First-principles data

SCAN+rVV10 predicts that SrMgPd2Zn (space group I-4m2) (remark: doubtful: it includes the strain energy of another functional's geometry) has a ΔE_f of -0.60 eV/atom.

DFT-PBEsol gives Ga3AlPAs3 (space group Amm2) a cell volume per atom of 22.0 Å³ per atom.

DFT (r2SCAN) predicts that Lu2Si2O7 (lutetium pyrosilicate) (space group Fd-3m) has a static relative permittivity of 17.2.

As measured, unstrained Sr2In2O5 (Ima2) has a volume of 15.46 Å³/atom (diffraction). DFT (r2SCAN) gives brownmillerite-type Sr2In2O5 (-1% uniaxial strain along [001]) a cell volume per atom of 15.5 Å³ per atom.